Computed values

With PBE, we obtain for Mg2CdPI2Cl (P4/mmm) (-1% uniaxial strain along [001]) an average volume per atom of 26.8 Å3/atom.
With SevenNet-l3i5 (machine-learned potential), we obtain for YGaN2 (P3m1) an average volume per atom of 15.2 Å3/atom.
With PET-OMat-S (machine-learned potential), we obtain for AsNi2PS2 (P21) (+1% isotropic strain within the (001) plane) an average volume per atom of 15.0 Å3/atom.
Calculations on AsBiCa4 (I4mm) with MACE-MPA-0 (machine-learned potential) yield an average volume per atom of 30.7 Å3/atom.
With PET-OMat-S (machine-learned potential), we obtain for Co2PbV (Fm-3m) an average volume per atom of 14.4 Å3/atom.
Calculations on rhombohedral antimony (R-3m) (+1.2% strain applied along the [0001] axis) with PET-OMat-S (machine-learned potential) yield an average volume per atom of 32.2 Å3/atom. When unstrained Sb (R-3m) is measured, the volume is 30.21 Å³/atom (299 K, diffraction).
Calculations on CuS2Sc (P3m1) with PBE yield an average volume per atom of 18.4 Å3/atom. Measurements on it find a volume of 18.40 Å³/atom (diffraction).
Calculations on Ba2CoO6W (Fm-3m) (-1.5% isotropic strain within the (001) plane) with PET-OMat-S (machine-learned potential) yield an average volume per atom of 13.8 Å3/atom. Measurements on unstrained Ba2CoO6W (Fm-3m) find a volume of 13.33 Å³/atom (diffraction).